Relaxed structures from a DFT study of interstitial C in TeO2 (P41212)

They can include metastable forms and reference structures, such as a clean host or a free molecule. Learned potentials proposed many of the starting structures, and made any amorphous part.

A periodic cell (CO32Te16), relaxed in r2SCAN with forces of up to 0.78 eV/Å left:
49
Lattice="-9.6885 0 0 0 -9.6885 0 -4.8443 -4.8443 7.7035" pbc="T T T"
O -8.325 -6.244 0.336
O -3.118 -6.024 0.535
O -3.197 -1.151 0.524
C -8.08 -9.686 0.798
O -8.098 -1.312 0.773
O -4.212 -8.444 1.432
O -9.034 -3.681 1.395
O -4.175 -3.53 1.356
O -8.651 -9.038 1.74
Te -7.325 -6.935 1.793
Te -2.657 -2.303 1.914
Te -2.604 -7.143 1.952
O -6.294 -5.335 1.957
Te -7.4 -2.505 2.223
O -11.088 -10.305 2.409
O -6.153 -10.566 2.494
O -11.091 -5.527 2.504
O -8.58 -6.593 3.184
O -8.681 -11.523 3.446
O -3.697 -11.522 3.409
O -3.803 -6.714 3.365
Te -9.891 -9.779 3.71
Te -5.007 -9.856 3.83
Te -5.133 -5.202 3.844
Te -9.83 -5.008 3.794
O -6.524 -8.49 4.168
O -6.784 -3.44 4.234
O -11.435 -8.378 4.258
O -11.387 -3.732 4.445
O -10.651 -10.778 5.177
O -5.607 -10.858 5.309
O -10.285 -6.111 5.252
Te -7.131 -7.273 5.524
Te -7.28 -12.108 5.747
O -4.311 -5.063 5.734
Te -11.832 -12.185 5.77
Te -11.931 -7.363 5.761
O -8.353 -4.158 6.248
O -13.167 -9.059 6.253
O -8.294 -8.962 6.27
O -5.798 -7.715 6.853
O -6.024 -12.842 7.002
O -10.423 -12.476 7.009
Te -5.693 -5.143 7.063
O -10.799 -7.915 7.154
Te -9.597 -14.272 7.623
O -12.297 -13.959 7.58
Te -14.435 -9.498 7.583
Te -9.511 -9.481 7.621

A periodic cell (CO32Te16, charge +1, atomic moments summing to 0.7 μB), relaxed in r2SCAN with forces of up to 0.62 eV/Å left:
49
Lattice="-9.6885 0 0 0 -9.6885 0 -4.8443 -4.8443 7.7035" pbc="T T T"
Te -9.487 -4.687 0.011
C -7.969 -9.678 0.221
Te -1.173 -9.245 0.292
O -3.019 -6.167 0.434
O -7.847 -6.04 0.43
O -7.939 -1.275 0.441
O -3.294 -1.312 0.585
O -8.206 -8.881 1.188
O -4.191 -8.518 1.507
O -4.132 -3.754 1.479
O -8.946 -3.631 1.478
Te -7.18 -6.951 1.943
Te -2.621 -7.168 1.983
Te -2.69 -2.394 2.01
Te -7.35 -2.377 2.144
O -11.11 -10.35 2.479
O -6.162 -10.362 2.472
O -11.049 -5.466 2.465
O -6.326 -5.235 2.536
O -8.666 -6.727 3.077
O -8.65 -11.376 3.297
O -4.003 -6.481 3.311
O -3.813 -11.515 3.412
Te -9.905 -9.767 3.8
Te -4.983 -9.733 3.791
Te -9.791 -5.064 3.794
Te -5.002 -4.94 3.898
O -6.776 -3.27 4.066
O -6.501 -8.322 4.281
O -11.475 -8.535 4.37
O -11.336 -3.701 4.447
O -10.256 -6.203 5.223
O -10.416 -10.864 5.26
O -5.669 -10.663 5.28
O -5.689 -5.875 5.367
Te -7.159 -11.982 5.651
Te -11.83 -12.237 5.835
Te -11.908 -7.416 5.821
Te -7.078 -7.377 5.814
O -8.345 -9.079 6.268
O -13.216 -8.976 6.305
O -8.237 -4.141 6.381
O -5.683 -12.794 6.524
O -12.627 -4.489 6.712
O -10.551 -12.579 7.185
O -10.742 -8.009 7.183
O -5.956 -7.97 7.201
Te -9.53 -14.323 7.65
Te -9.502 -9.599 7.65

A periodic cell (CO32Te16, charge +2), relaxed in r2SCAN with forces of up to 0.58 eV/Å left:
49
Lattice="-9.6885 0 0 0 -9.6885 0 -4.8443 -4.8443 7.7035" pbc="T T T"
Te -9.466 -4.681 0.003
Te -4.729 -9.551 0.064
Te -1.43 -9.339 0.137
C -8.157 -9.681 0.167
O -7.844 -6.037 0.44
O -8.003 -1.262 0.446
O -3.054 -6.144 0.467
O -3.14 -1.209 0.678
O -8.643 -8.88 1.048
O -4.111 -3.675 1.447
O -8.946 -3.624 1.491
O -4.242 -8.515 1.578
Te -2.604 -7.13 2.007
Te -7.26 -6.988 1.951
Te -7.366 -2.375 2.099
Te -2.612 -2.406 2.088
O -6.122 -10.324 2.405
O -11.059 -10.399 2.523
O -11.058 -5.454 2.468
O -6.278 -5.352 2.5
O -8.701 -6.7 3.12
O -8.569 -11.359 3.341
O -3.788 -11.493 3.429
O -3.931 -6.51 3.362
Te -4.943 -9.698 3.73
Te -9.888 -9.759 3.83
Te -9.804 -5.035 3.802
Te -4.992 -4.963 3.883
O -6.727 -3.301 4.026
O -6.506 -8.322 4.232
O -11.437 -8.489 4.358
O -11.373 -3.65 4.386
O -5.66 -10.645 5.233
O -10.402 -10.853 5.296
O -10.26 -6.106 5.274
O -5.706 -5.883 5.335
Te -7.081 -11.924 5.564
Te -11.808 -12.238 5.834
Te -11.899 -7.402 5.831
Te -7.082 -7.428 5.794
O -8.311 -9.116 6.255
O -13.171 -8.986 6.314
O -5.697 -12.798 6.523
O -12.678 -4.503 6.686
O -8.031 -4.236 6.704
O -10.463 -12.699 7.098
O -10.699 -7.967 7.169
O -5.926 -7.985 7.166
Te -9.482 -9.581 7.663

A periodic cell (CO32Te16, charge +3, atomic moments summing to 0.7 μB), relaxed in r2SCAN with forces of up to 0.66 eV/Å left:
49
Lattice="-9.6885 0 0 0 -9.6885 0 -4.8443 -4.8443 7.7035" pbc="T T T"
Te -1.468 -9.485 0.033
Te -4.772 -9.543 0.079
C -8.142 -9.666 0.228
O -7.831 -6.015 0.437
O -3.113 -6.077 0.511
O -8.047 -1.267 0.482
O -3.089 -1.241 0.628
O -8.592 -8.876 1.13
O -4.142 -3.629 1.43
O -8.971 -3.607 1.476
O -4.254 -8.544 1.586
Te -7.267 -6.988 1.943
Te -2.611 -7.033 2.043
Te -7.383 -2.373 2.073
Te -2.603 -2.44 2.071
O -6.11 -10.357 2.379
O -11.022 -10.409 2.466
O -11.096 -5.463 2.511
O -6.228 -5.367 2.499
O -8.703 -6.681 3.115
O -3.759 -11.488 3.406
O -8.525 -11.387 3.398
O -3.871 -6.538 3.381
Te -4.93 -9.715 3.701
Te -9.89 -9.757 3.799
Te -9.796 -5.024 3.818
Te -5.016 -4.922 3.902
O -6.665 -3.362 4.091
O -6.517 -8.368 4.21
O -11.43 -8.423 4.286
O -11.368 -3.65 4.386
O -5.624 -10.687 5.219
O -10.448 -10.818 5.276
O -10.233 -6.074 5.299
O -5.736 -5.864 5.335
Te -7.07 -11.912 5.559
Te -11.796 -12.224 5.824
Te -7.139 -7.509 5.765
Te -11.908 -7.387 5.804
O -8.325 -9.146 6.244
O -13.159 -8.974 6.286
O -5.752 -12.769 6.666
O -12.674 -4.493 6.747
O -8.02 -4.242 6.733
O -10.424 -12.699 7.067
O -5.943 -7.984 7.138
O -10.704 -7.945 7.142
Te -9.521 -9.563 7.666
Te -14.297 -9.513 7.682

A periodic cell (CO64Te32, charge +2), relaxed in r2SCAN with forces of up to 0.11 eV/Å left:
97
Lattice="0 9.6885 -7.7035 9.6885 0 -7.7035 -9.6885 0 -7.7035" pbc="T T T"
O -1.407 8.902 -20.531
O 1.055 7.893 -19.775
Te -0.182 9.537 -19.262
Te 4.673 9.573 -19.283
O -1.724 6.128 -18.797
O -0.638 8.483 -17.772
O 4.155 8.561 -17.79
Te -2.266 7.174 -17.316
Te 2.51 7.208 -17.296
O 1.275 5.564 -16.857
O -3.522 5.513 -16.834
O 3.698 6.611 -15.974
O -1.133 6.607 -15.914
Te -4.689 4.975 -15.445
Te 0.142 5.015 -15.448
C -8.199 9.657 -15.189
O -3.118 3.577 -14.928
O 1.747 3.652 -14.942
O -8.006 8.355 -14.918
O -3.167 8.463 -14.93
O 1.754 8.527 -14.892
O 6.48 8.518 -14.661
O 0.99 0.729 -14.296
O -4.149 6.036 -13.973
O 0.676 6.083 -13.999
O 5.464 6.079 -14.007
Te 2.391 2.696 -13.46
Te -2.591 7.405 -13.481
Te 2.26 7.409 -13.465
Te -2.717 2.565 -13.394
Te 7.038 7.24 -13.339
Te -7.383 7.307 -13.318
O -1.281 9.049 -13.09
O -1.349 4.177 -12.991
O -6.256 4.301 -12.987
O 3.505 4.255 -12.957
O -6.197 8.991 -12.94
O 3.535 9.005 -12.928
O 1.06 3.049 -12.197
O 5.982 3.178 -12.127
O -3.723 7.975 -12.082
O 1.089 7.96 -12.09
O -3.927 3.198 -11.997
O 5.876 7.768 -11.967
Te -0.203 4.712 -11.608
Te -5.067 4.779 -11.598
Te -0.195 9.536 -11.634
Te 4.688 4.793 -11.544
Te 4.701 9.51 -11.531
O 3.077 1.25 -11.134
O -1.808 5.974 -11.085
O 3.113 6.063 -11.07
O -6.687 6.235 -11.146
O -6.516 1.203 -11.011
O -1.722 1.175 -11.034
O 8.933 3.745 -10.277
O -0.844 8.434 -10.281
O -0.666 3.593 -10.16
O 4.159 3.65 -10.166
O -5.809 3.798 -10.131
O 4.154 8.46 -10.072
Te 7.479 2.493 -9.925
Te 2.559 2.294 -9.654
Te -7.037 2.312 -9.579
Te -2.237 2.298 -9.612
Te -2.293 7.083 -9.642
Te 2.566 7.129 -9.603
O -3.604 5.463 -9.165
O -3.464 0.631 -9.09
O 1.379 0.699 -9.067
O 1.315 5.497 -9.133
O 8.793 1.712 -8.819
O -7.894 0.294 -8.669
O 6.402 0.586 -8.692
O 3.872 1.762 -8.377
O -5.755 1.933 -8.257
O -1.137 6.53 -8.263
O -1.071 1.801 -8.219
O 3.726 6.577 -8.22
Te -4.734 4.963 -7.756
Te 0.161 4.963 -7.75
Te -4.653 0.165 -7.72
Te 0.169 0.17 -7.697
Te 4.834 0.167 -7.619
Te 8.142 0.277 -7.542
O 1.762 3.592 -7.272
O -3.158 3.666 -7.255
O 0.73 6.023 -6.281
O -4.114 1.213 -6.235
O 0.703 1.234 -6.236
O 5.325 1.275 -6.171
Te -2.573 2.584 -5.817
Te 2.265 2.603 -5.756
O -1.316 4.299 -5.34
O 1.067 3.157 -4.409
Te -0.119 4.834 -4.009
O -1.87 1.294 -3.629

A periodic cell (CO64Te32, charge +1, atomic moments summing to 0.7 μB), relaxed in r2SCAN with forces of up to 0.10 eV/Å left:
97
Lattice="0 9.6885 -7.7035 9.6885 0 -7.7035 -9.6885 0 -7.7035" pbc="T T T"
O -1.393 8.992 -20.593
O 1.073 7.901 -19.779
Te -0.165 9.553 -19.273
O -1.749 6.123 -18.823
O -5.487 8.478 -17.772
O -0.649 8.464 -17.817
O 4.17 8.473 -17.789
Te -2.249 7.16 -17.333
Te 2.51 7.179 -17.298
O 1.301 5.511 -16.859
O -3.506 5.498 -16.826
O 3.692 6.577 -15.964
O -1.099 6.581 -15.949
Te -4.663 4.95 -15.44
Te 0.168 4.984 -15.443
C -7.951 9.659 -15.103
O -3.06 3.548 -14.965
O 1.788 3.61 -14.927
O -7.898 8.337 -14.9
O -3.147 8.427 -14.926
O 1.738 8.532 -14.897
O 6.412 8.451 -14.815
O 1.516 0.728 -14.11
O -4.103 5.992 -13.966
O 5.492 6.021 -14.001
O 0.698 6.069 -14.011
Te 6.996 7.283 -13.455
Te -2.548 7.378 -13.478
Te 2.265 7.444 -13.452
Te -2.697 2.486 -13.45
Te 2.523 2.731 -13.433
Te -7.337 7.266 -13.267
O -1.27 9.029 -13.092
O -1.301 4.154 -12.999
O -6.263 4.305 -13.005
O 3.504 4.401 -12.94
O -6.113 8.891 -12.896
O 3.501 9.038 -12.913
O 1.138 3.007 -12.203
O 5.946 3.192 -12.167
O -3.651 7.925 -12.052
O 1.076 7.978 -12.089
O -3.954 3.167 -12.047
O 5.87 7.827 -12.045
Te -5.042 4.736 -11.628
Te -0.162 4.692 -11.624
Te -0.213 9.566 -11.628
Te 4.716 4.834 -11.526
Te -4.971 9.532 -11.533
Te 4.702 9.528 -11.546
O -6.709 6.218 -11.156
O 3.141 1.196 -11.066
O -1.726 5.983 -11.075
O -6.531 1.2 -10.997
O -1.692 1.173 -11.024
O 3.134 6.101 -11.044
O 8.859 3.716 -10.317
O -0.634 3.58 -10.171
O 4.153 3.661 -10.18
O -0.817 8.464 -10.248
O -5.796 3.793 -10.139
Te 7.405 2.385 -9.892
Te 2.546 2.301 -9.655
Te -2.275 7.111 -9.659
Te -7.008 2.306 -9.552
Te -2.216 2.31 -9.615
Te 2.587 7.142 -9.569
O -3.591 5.466 -9.172
O -3.399 0.624 -9.077
O 1.331 0.697 -9.104
O 6.157 0.676 -9.063
O 1.322 5.537 -9.121
O 8.874 1.664 -8.927
O -7.802 0.316 -8.611
O 3.73 1.823 -8.264
O -5.677 1.938 -8.272
O -1.141 6.575 -8.254
O -1.061 1.827 -8.209
O 3.762 6.563 -8.21
Te 4.896 0.187 -7.758
Te -4.726 4.948 -7.779
Te -4.605 0.16 -7.722
Te 0.16 0.168 -7.71
Te 0.155 4.993 -7.743
Te 8.511 0.392 -7.417
O -3.146 3.641 -7.288
O 1.722 3.616 -7.271
O 0.694 1.232 -6.252
O 5.403 1.25 -6.26
O 0.724 6.055 -6.287
O -4.067 1.193 -6.237
Te -2.561 2.602 -5.82
Te 2.251 2.607 -5.774
O -1.325 4.321 -5.382
O 1.057 3.153 -4.424
Te -0.163 4.814 -3.993
O -1.92 1.249 -3.65

A periodic cell (CO64Te32, charge +3, atomic moments summing to 0.7 μB), relaxed in r2SCAN with forces of up to 0.14 eV/Å left:
97
Lattice="0 9.6885 -7.7035 9.6885 0 -7.7035 -9.6885 0 -7.7035" pbc="T T T"
O -1.358 8.898 -20.592
O 1.094 7.865 -19.746
Te -0.162 9.529 -19.285
O -1.72 6.109 -18.806
O -0.653 8.499 -17.792
O 4.176 8.546 -17.788
Te -2.259 7.164 -17.326
Te 2.561 7.175 -17.296
O 1.328 5.525 -16.856
O -3.551 5.526 -16.841
O 3.758 6.591 -15.979
O -1.11 6.58 -15.948
Te 0.17 4.998 -15.462
Te -4.719 5 -15.446
C -8.185 9.671 -15.159
O -3.145 3.625 -14.921
O 1.769 3.636 -14.935
O -8.049 8.355 -14.906
O -3.132 8.462 -14.933
O 1.77 8.498 -14.892
O 6.552 8.453 -14.726
O 1.046 0.743 -14.249
O -4.169 6.057 -13.976
O 0.672 6.067 -14
O 5.506 6.058 -14.014
Te 2.422 2.673 -13.464
Te -2.588 7.387 -13.484
Te 2.251 7.383 -13.456
Te -2.667 2.621 -13.417
Te 7.086 7.201 -13.341
Te -7.381 7.303 -13.34
O -1.337 4.125 -12.985
O 3.533 4.241 -12.956
O -6.199 4.253 -12.995
O -6.181 8.977 -12.958
O -1.296 9.025 -13.039
O 3.535 8.99 -12.934
O 1.083 3.022 -12.194
O 6.031 3.169 -12.107
O -3.734 7.935 -12.082
O 1.082 7.928 -12.067
O -3.81 3.148 -12.016
O 5.908 7.777 -12.009
Te -0.154 4.67 -11.606
Te -5.055 4.778 -11.602
Te -4.998 9.543 -11.593
Te -0.187 9.513 -11.605
Te 4.689 4.788 -11.528
Te 4.706 9.502 -11.54
O -1.712 1.195 -11.103
O 3.089 1.221 -11.137
O -1.752 5.96 -11.103
O 3.109 6.03 -11.052
O -6.611 6.181 -11.14
O -6.522 1.168 -11.003
O 8.958 3.729 -10.259
O -0.635 3.571 -10.164
O 4.175 3.615 -10.168
O -5.721 3.733 -10.154
O -0.86 8.484 -10.194
O 4.168 8.423 -10.096
Te 7.46 2.54 -9.931
Te 2.573 2.266 -9.667
Te -2.324 7.004 -9.651
Te -7.008 2.3 -9.581
Te -2.226 2.272 -9.636
Te 2.565 7.138 -9.612
O -3.566 5.397 -9.177
O -3.438 0.615 -9.11
O 1.405 0.666 -9.069
O 1.302 5.502 -9.136
O 6.404 0.572 -8.669
O 8.699 1.763 -8.689
O -7.904 0.302 -8.648
O 3.89 1.734 -8.374
O -1.046 1.767 -8.256
O -5.741 1.914 -8.248
O -1.157 6.536 -8.246
O 3.701 6.607 -8.201
Te -4.621 0.153 -7.726
Te 0.179 0.153 -7.713
Te 8.1 0.161 -7.659
Te -4.7 4.926 -7.742
Te 0.166 4.95 -7.746
Te 4.791 0.154 -7.592
O 1.764 3.598 -7.263
O -3.129 3.649 -7.247
O 0.73 6.022 -6.278
O -4.086 1.207 -6.244
O 0.705 1.227 -6.25
O 5.342 1.228 -6.169
Te -2.547 2.564 -5.812
Te 2.258 2.575 -5.765
O -1.279 4.277 -5.34
O 1.099 3.153 -4.395
Te -0.095 4.821 -4.007
O -1.842 1.297 -3.569

A periodic cell (CO32Te16, charge +3, atomic moments summing to 0.7 μB), relaxed in r2SCAN with forces of up to 0.39 eV/Å left:
49
Lattice="-9.6885 0 0 0 -9.6885 0 -4.8443 -4.8443 7.7035" pbc="T T T"
O -7.849 -6.103 0.35
O -7.969 -1.218 0.491
O -3.14 -1.195 0.455
O -3.5 -6.465 0.776
O -9.023 -8.51 1.295
O -4.053 -8.548 1.431
O -9.003 -3.644 1.417
O -4.277 -3.6 1.477
C -3.958 -7.249 1.678
Te -7.332 -7.11 1.854
Te -10.633 -7.048 1.875
Te -7.428 -2.297 1.968
Te -2.659 -2.259 1.953
O -11.026 -10.392 2.493
O -6.262 -10.338 2.483
O -6.543 -5.408 2.582
O -4.278 -6.914 2.863
O -8.933 -6.679 2.903
O -11.211 -5.473 2.961
O -3.813 -11.417 3.337
O -8.635 -11.579 3.379
Te -5.051 -9.809 3.825
Te -5.148 -4.955 3.811
Te -9.819 -9.93 3.859
Te -9.891 -4.645 4.07
O -6.708 -8.487 4.341
O -11.222 -8.298 4.315
O -6.503 -3.563 4.372
O -11.349 -3.429 4.414
O -5.553 -6.09 5.242
O -5.532 -10.85 5.334
O -10.424 -10.804 5.41
O -10.289 -5.804 5.521
Te -11.94 -7.332 5.727
Te -7.071 -12.184 5.841
Te -7.151 -7.431 5.814
Te -12.027 -12.141 5.934
O -13.09 -8.937 6.249
O -13.193 -4.207 6.23
O -8.424 -4.116 6.238
O -8.26 -9.079 6.498
O -5.879 -7.893 7.147
O -10.743 -7.793 7.148
O -5.934 -12.856 7.157
O -10.845 -12.795 7.256
Te -14.339 -9.441 7.591
Te -14.353 -4.861 7.558
Te -9.573 -4.805 7.556
Te -9.689 -9.406 7.673

A periodic cell (CO32Te16, charge +3, net moment 1 μB), relaxed in HSE06 with forces of up to 0.51 eV/Å left:
49
Lattice="-9.6885 0 0 0 -9.6885 0 -4.8443 -4.8443 7.7035" pbc="T T T"
Te -1.481 -9.482 0.02
Te -4.76 -9.525 0.084
C -8.149 -9.667 0.238
O -7.849 -6.016 0.45
O -3.12 -6.068 0.526
O -8.06 -1.272 0.483
O -3.082 -1.239 0.625
O -8.598 -8.889 1.131
O -4.132 -3.626 1.421
O -8.959 -3.603 1.459
O -4.242 -8.541 1.58
Te -7.284 -6.969 1.948
Te -2.62 -7.014 2.045
Te -7.404 -2.355 2.062
Te -2.615 -2.423 2.066
O -6.118 -10.363 2.384
O -11.023 -10.409 2.467
O -11.095 -5.471 2.511
O -6.223 -5.382 2.498
O -8.702 -6.67 3.125
O -3.762 -11.473 3.395
O -8.529 -11.384 3.392
O -3.864 -6.519 3.38
Te -4.948 -9.729 3.702
Te -9.905 -9.771 3.801
Te -9.812 -5.031 3.818
Te -5.025 -4.928 3.898
O -6.663 -3.376 4.101
O -6.511 -8.372 4.221
O -11.417 -8.428 4.295
O -11.362 -3.655 4.396
O -5.628 -10.694 5.216
O -10.458 -10.831 5.269
O -10.24 -6.073 5.29
O -5.738 -5.86 5.322
Te -7.054 -11.93 5.547
Te -11.782 -12.24 5.828
Te -7.126 -7.52 5.766
Te -11.891 -7.397 5.803
O -8.321 -9.133 6.249
O -13.151 -8.961 6.292
O -5.752 -12.763 6.67
O -8.011 -4.249 6.742
O -12.673 -4.492 6.764
O -10.415 -12.7 7.066
O -10.701 -7.956 7.138
O -5.938 -7.996 7.128
Te -9.508 -9.55 7.663
Te -14.285 -9.502 7.675

A periodic cell (CO32Te16, charge +2), relaxed in HSE06 with forces of up to 0.34 eV/Å left:
49
Lattice="-9.6885 0 0 0 -9.6885 0 -4.8443 -4.8443 7.7035" pbc="T T T"
Te -9.456 -4.665 0
Te -4.711 -9.533 0.069
Te -1.432 -9.329 0.124
C -8.165 -9.683 0.173
O -8.014 -1.265 0.446
O -3.061 -6.141 0.483
O -7.868 -6.04 0.453
O -3.144 -1.208 0.68
O -8.654 -8.893 1.044
O -4.1 -3.676 1.442
O -8.935 -3.622 1.481
O -4.232 -8.509 1.576
Te -2.616 -7.119 2.008
Te -7.28 -6.973 1.954
Te -7.385 -2.356 2.091
Te -2.628 -2.384 2.086
O -6.132 -10.328 2.415
O -11.063 -10.396 2.524
O -11.06 -5.473 2.472
O -6.272 -5.369 2.497
O -8.7 -6.692 3.13
O -8.575 -11.353 3.337
O -3.916 -6.493 3.345
O -3.794 -11.477 3.424
Te -4.961 -9.71 3.733
Te -9.906 -9.773 3.833
Te -9.825 -5.047 3.802
Te -4.999 -4.969 3.873
O -6.729 -3.3 4.026
O -6.497 -8.325 4.246
O -11.43 -8.491 4.367
O -11.366 -3.66 4.4
O -5.665 -10.65 5.231
O -10.414 -10.867 5.289
O -10.268 -6.108 5.268
O -5.703 -5.892 5.306
Te -7.065 -11.939 5.551
Te -11.793 -12.255 5.841
Te -11.883 -7.411 5.834
Te -7.063 -7.432 5.796
O -8.301 -9.099 6.266
O -13.162 -8.973 6.324
O -5.686 -12.802 6.505
O -12.679 -4.503 6.699
O -8.018 -4.236 6.716
O -10.457 -12.699 7.103
O -10.696 -7.98 7.167
O -5.917 -7.99 7.158
Te -9.465 -9.567 7.659

A periodic cell (CO32Te16, charge +1, net moment 1 μB), relaxed in HSE06 with forces of up to 0.38 eV/Å left:
49
Lattice="-9.6885 0 0 0 -9.6885 0 -4.8443 -4.8443 7.7035" pbc="T T T"
Te -9.472 -4.675 0.013
C -7.971 -9.68 0.223
Te -1.175 -9.232 0.286
O -3.029 -6.168 0.445
O -7.861 -6.038 0.436
O -7.948 -1.277 0.444
O -3.3 -1.308 0.584
O -8.195 -8.887 1.185
O -4.181 -8.516 1.501
O -4.116 -3.752 1.47
O -8.937 -3.631 1.472
Te -7.2 -6.932 1.939
Te -2.633 -7.161 1.983
Te -2.704 -2.369 2.007
Te -7.364 -2.364 2.14
O -6.165 -10.375 2.481
O -11.109 -10.346 2.48
O -11.047 -5.484 2.465
O -6.321 -5.246 2.544
O -8.665 -6.721 3.08
O -8.654 -11.363 3.29
O -3.999 -6.466 3.298
O -3.809 -11.5 3.409
Te -9.924 -9.78 3.807
Te -4.998 -9.754 3.796
Te -9.811 -5.084 3.795
Te -5.002 -4.935 3.895
O -6.777 -3.267 4.066
O -6.487 -8.323 4.294
O -11.467 -8.536 4.379
O -11.325 -3.705 4.454
O -10.264 -6.203 5.221
O -10.426 -10.874 5.258
O -5.682 -10.667 5.28
O -5.698 -5.881 5.341
Te -7.15 -12.001 5.642
Te -11.815 -12.257 5.842
Te -11.889 -7.426 5.826
Te -7.069 -7.384 5.816
O -8.338 -9.072 6.277
O -13.211 -8.962 6.314
O -8.238 -4.128 6.385
O -5.68 -12.8 6.509
O -12.636 -4.486 6.717
O -10.549 -12.584 7.192
O -10.738 -8.023 7.182
O -5.951 -7.981 7.19
Te -9.517 -14.312 7.649
Te -9.486 -9.587 7.649

A periodic cell (CO32Te16, charge +3, net moment 1 μB), relaxed in DD-RSH-CAM with forces of up to 0.23 eV/Å left:
49
Lattice="-9.6885 0 0 0 -9.6885 0 -4.8443 -4.8443 7.7035" pbc="T T T"
Te -1.509 -9.496 0.023
Te -4.757 -9.491 0.074
C -8.12 -9.642 0.275
O -7.869 -5.975 0.494
O -8.043 -1.246 0.515
O -3.151 -6.013 0.574
O -3.064 -1.222 0.637
O -8.608 -8.885 1.131
O -8.954 -3.552 1.406
O -4.136 -3.575 1.383
O -4.247 -8.526 1.554
Te -7.298 -6.923 1.962
Te -7.439 -2.332 2.025
Te -2.649 -6.976 2.053
Te -2.645 -2.398 2.057
O -6.147 -10.354 2.39
O -11.044 -10.44 2.491
O -11.106 -5.493 2.537
O -6.218 -5.388 2.509
O -8.69 -6.621 3.135
O -3.792 -11.443 3.348
O -8.541 -11.39 3.356
O -3.881 -6.493 3.365
Te -4.983 -9.745 3.688
Te -9.921 -9.804 3.791
Te -9.842 -5.046 3.83
Te -5.05 -4.927 3.908
O -6.652 -3.423 4.141
O -11.395 -8.483 4.324
O -6.531 -8.425 4.252
O -11.371 -3.7 4.436
O -10.452 -10.881 5.226
O -5.606 -10.747 5.175
O -10.267 -6.114 5.254
O -5.756 -5.895 5.283
Te -7.02 -11.956 5.537
Te -11.734 -12.253 5.83
Te -7.125 -7.547 5.765
Te -11.868 -7.43 5.788
O -8.3 -9.119 6.287
O -13.118 -8.963 6.32
O -5.788 -12.775 6.7
O -12.58 -4.474 6.836
O -8.017 -4.257 6.755
O -10.35 -12.702 7.017
O -10.68 -7.956 7.104
O -5.903 -8.01 7.076
Te -14.272 -9.481 7.665
Te -9.494 -9.515 7.67

A periodic cell (CO32Te16, charge +2), relaxed in DD-RSH-CAM with forces of up to 0.55 eV/Å left:
49
Lattice="-9.6885 0 0 0 -9.6885 0 -4.8443 -4.8443 7.7035" pbc="T T T"
Te -4.687 -9.508 0.077
Te -1.428 -9.313 0.111
C -8.138 -9.671 0.192
O -3.083 -6.108 0.528
O -7.889 -6.015 0.487
O -7.996 -1.238 0.48
O -3.156 -1.182 0.703
O -8.654 -8.885 1.028
O -8.926 -3.585 1.446
O -4.103 -3.645 1.426
O -4.23 -8.492 1.56
Te -2.645 -7.088 2.025
Te -7.303 -6.944 1.96
Te -7.409 -2.332 2.075
Te -2.669 -2.349 2.085
O -6.166 -10.323 2.438
O -11.094 -10.412 2.544
O -11.081 -5.498 2.507
O -6.289 -5.378 2.518
O -8.703 -6.666 3.123
O -8.598 -11.343 3.297
O -3.939 -6.455 3.311
O -3.83 -11.452 3.394
Te -4.994 -9.724 3.728
Te -9.933 -9.801 3.823
Te -9.851 -5.07 3.813
Te -5.027 -4.972 3.867
O -6.732 -3.3 4.031
O -6.505 -8.364 4.28
O -11.415 -8.539 4.402
O -11.356 -3.704 4.433
O -10.414 -10.912 5.247
O -5.656 -10.681 5.206
O -10.286 -6.155 5.235
O -5.732 -5.924 5.256
Te -7.039 -11.952 5.534
Te -11.746 -12.281 5.841
Te -7.056 -7.45 5.8
Te -11.854 -7.444 5.833
O -8.266 -9.089 6.316
O -13.126 -8.973 6.357
O -5.694 -12.834 6.476
O -8.012 -13.915 6.736
O -12.617 -4.502 6.74
O -10.405 -12.709 7.066
O -10.663 -7.99 7.138
O -5.868 -7.99 7.107
Te -14.281 -9.484 7.7
Te -9.441 -9.546 7.673

A periodic cell (CO32Te16, charge +1, net moment 1 μB), relaxed in DD-RSH-CAM with forces of up to 0.56 eV/Å left:
49
Lattice="-9.6885 0 0 0 -9.6885 0 -4.8443 -4.8443 7.7035" pbc="T T T"
Te -9.451 -4.649 0.009
C -7.934 -9.667 0.238
Te -1.148 -9.206 0.288
O -3.06 -6.129 0.508
O -7.875 -6.015 0.473
O -7.918 -1.247 0.473
O -3.313 -1.266 0.612
O -8.164 -8.867 1.177
O -8.929 -3.596 1.436
O -4.178 -8.485 1.477
O -4.123 -3.713 1.458
Te -7.21 -6.906 1.945
Te -2.674 -7.134 2.008
Te -2.736 -2.339 2.004
Te -7.391 -2.335 2.13
O -6.2 -10.381 2.511
O -11.137 -10.344 2.49
O -11.062 -5.515 2.501
O -6.346 -5.241 2.557
O -8.659 -6.704 3.073
O -8.683 -11.353 3.247
O -4.018 -6.419 3.245
O -3.843 -11.48 3.377
Te -9.952 -9.806 3.8
Te -5.031 -9.774 3.798
Te -9.827 -5.114 3.801
Te -5.045 -4.946 3.883
O -6.804 -3.258 4.071
O -6.492 -8.371 4.324
O -11.453 -8.581 4.416
O -11.306 -3.753 4.49
O -10.44 -10.925 5.21
O -10.27 -6.25 5.19
O -5.675 -10.711 5.256
O -5.73 -5.922 5.278
Te -7.141 -12.016 5.637
Te -11.787 -12.286 5.834
Te -11.859 -7.458 5.83
Te -7.05 -7.416 5.813
O -8.306 -9.065 6.33
O -13.173 -8.961 6.346
O -8.222 -4.11 6.407
O -5.691 -12.838 6.474
O -12.589 -4.498 6.742
O -5.903 -7.984 7.144
O -10.525 -12.585 7.165
O -10.704 -8.034 7.155
Te -9.498 -14.28 7.651
Te -9.461 -9.568 7.669
